ordered Sn0.25Ge0.5Si0.25O2 (Cmmm, orthorhombic) (+1.6% uniaxial strain along [010]) was studied in LDA, where its calculated band gap equals 1.75 eV.

Within HSE06, Sn3GaPt2Ca2 (Cm, monoclinic) (at 0.5 GPa) is found to have an average volume per atom of 21.7 Å³/atom.

Within r2SCAN, Be2Cd3S3Te2 (I-4m2, tetragonal) is found to have a B0 of 60 GPa.

Within r2SCAN+D3(BJ), Nb5S2 (I4/mmm, tetragonal) (remark: without LO-TO splitting) is found to have a highest Γ-point phonon frequency of 318 cm-1.

Within PBEsol, LaCa3Se4 (Cmmm, orthorhombic) is found to have an electronic density of states near the Fermi level (within about 0.2 eV) of 0.262 states/eV per atom.

Ga6PdBa (P4/mmm, tetragonal) (+2% biaxial strain in the (001) plane) was studied in PBEsol, where its electronic density of states near the Fermi level (within about 0.2 eV) equals 0.370 states/eV per atom, its ΔE vs. the undeformed cell equals 5.193 meV per atom and its mean in-plane stress (negative in compression) equals 2.166 GPa.

Within r2SCAN+D3(BJ), SbGaF6 (R-3, rhombohedral) is found to have a conduction-band effective mass of 0.68 m_0.

Within rVV10, C5H7Br2N5 (Pnma, orthorhombic) (remark: without LO-TO splitting) is found to have a highest Γ-point phonon frequency of 3321 cm-1.

C6H7NS3 (P21/m, monoclinic) was studied in SG4 (remark: doubtful), where its hole effective mass mh* harmonically averaged over directions equals 1.894 m_0.

Within MACE-MPA-0 (machine-learned potential), InMn2W (P4/mmm, tetragonal) is found to have an enthalpy of formation of 0.14 eV/atom.

Al2CuRu3 (P3m1, trigonal) was studied in mBEEF, where its average volume per atom equals 13.3 Å³/atom.

potassium monouranate (K2UO4) (I4/mmm, tetragonal) (+3% biaxial strain in the (100) plane, other dimensions held) was studied in AK13, where its mean electronic dielectric constant ε∞ equals 3.427 and its directionally averaged long-wavelength refractive index equals 1.851.

Sc5LaSiSe3S2 (Cm, monoclinic) was studied in PBEsol, where its electronic density of states near the Fermi level (within about 0.4 eV) equals 0.455 states/eV per atom.

Within r2SCAN+rVV10, cadmium monosulfide (CdS) (P3m1, trigonal) (on the lattice of HgS) is found to have a calculated min. direct gap of 1.455 eV. When unstrained CdS (P63mc) is measured, the band gap is 2.58 eV (at 1.3 K).

Bi2Se3 (R-3m) (at 2 GPa) was studied in r2SCAN, where its electronic density of states near the Fermi level (within about 0.2 eV) equals 0.179 states/eV per atom.

Within PET-OMat-S (machine-learned potential), InCo2Lu (Pmma, orthorhombic) is found to have a B0 of 94 GPa.

Within HSE06, M-type LuTaO4 (C2/c) is found to have a d_min(O–first shell) of 1.861 Å and a longest O bond length in the first coordination shell of 1.944 Å.

Pb4CdS3Se2 (I4/mmm, tetragonal) was studied in PET-OMAD-S (machine-learned potential), where its polycrystalline shear modulus in the Voigt-Reuss-Hill approximation equals 16.64 GPa, its Hill-averaged Young's modulus equals 44.65 GPa, its elastic constant C11 equals 79.01 GPa, its elastic constant C12 equals 49.43 GPa, its elastic constant C13 equals 12.75 GPa and its elastic constant C33 equals 115.2 GPa.

Within rMGGAC, Cu2ZnSiSe2Te2 (C2) (remark: doubtful: the run may have ended in a false, metastable or unconverged electronic or spin state) is found to have a conduction-band effective mass of 0.29 m_0.

CuYSi (P63/mmc, hexagonal) was studied in HSE06, where its calculated band gap equals 0.00 eV.

Within SevenNet-l3i5 (machine-learned potential), Pd3Ni3GeSi5 (P4mm) (-2.4% uniaxial strain along [110]) (remark: doubtful: it relaxed to a cell whose proportions differ from the given one's by over 8%) is found to have an average volume per atom of 13.0 Å³/atom.

Ge6Si5C3 (Cm, monoclinic) (+2% uniaxial strain along [001]) was studied in r2SCAN, where its longest Si bond length in the first coordination shell equals 2.362 Å and its mean transverse normal strain equals -0.508 %.

Within rev-vdW-DF2, SrPbAsBr (R3m, rhombohedral) is found to have a polycrystalline shear modulus in the Voigt-Reuss-Hill approximation of 15.13 GPa, a Hill-averaged Young's modulus of 38.17 GPa, an elastic constant C11 of 58.84 GPa, an elastic constant C12 of 16.54 GPa and an elastic constant C13 of 17.00 GPa.

Pb2Zn2SSe3 (P3m1) was studied in HSE06, where its volumetric mass density equals 5.771 g/cm3, its average nearest-neighbor distance equals 2.568 Å, its cell length a equals 4.022 Å, its unit-cell edge length c equals 16.72 Å and its average of the 4 shortest interatomic distances from the Zn site equals 2.466 Å.

Within HSE06, CuPtCo2 (P4mm, tetragonal) (on the lattice of Co2NiCu) is found to have an electronic density of states near the Fermi level (within about 0.2 eV) of 0.293 states/eV per atom, a spin polarization near the Fermi level of -23.10 % and a largest atomic spin magnetic moment of 2.078 Bohr magnetons.

GaHf4Se8 (F-43m, cubic) (on the lattice of Hf4GaS8) was studied in PBEsol, where its electronic density of states near the Fermi level (within about 0.4 eV) equals 0.345 states/eV per atom.

Within SevenNet-0 (machine-learned potential), MoB3 (R-3m) is found to have a B0 of 274 GPa.

Within HSE06, NbPbCaNaO6 (F-43m, cubic) (on the lattice of NaSrPbNbO6) (remark: doubtful) is found to have a hole effective mass mh* harmonically averaged over directions of 1.420 m_0.

Within PBEsol, Sn2Ge5Se7 (R-3m, rhombohedral) (-3% biaxial strain in the (0001) plane) is found to have a ΔE vs. the undeformed cell of 10.97 meV per atom and a mean in-plane stress (negative in compression) of -2.294 GPa.

wurtzite-stannite HgCu2GeS4 (+0.75% biaxial strain in the (010) plane) was studied in HSE06, where its calculated min. direct gap equals 1.252 eV, its ΔE vs. the undeformed cell equals 0.811 meV per atom and its mean in-plane stress (negative in compression) equals 0.922 GPa. When unstrained HgCu2GeS4 (high-temperature orthorhombic, Pmn21) is measured, the band gap is 1.6 eV.

Sn8PdNiLa4 (Cm, monoclinic) was studied in PBEsol, where its enthalpy of formation equals -0.76 eV/atom.

BaZrN2 (I-42d) was studied in PET-MAD-S 1.6 (machine-learned potential), where its lowest ω_opt(Γ) (< 0 if imaginary) equals 102.0 cm-1.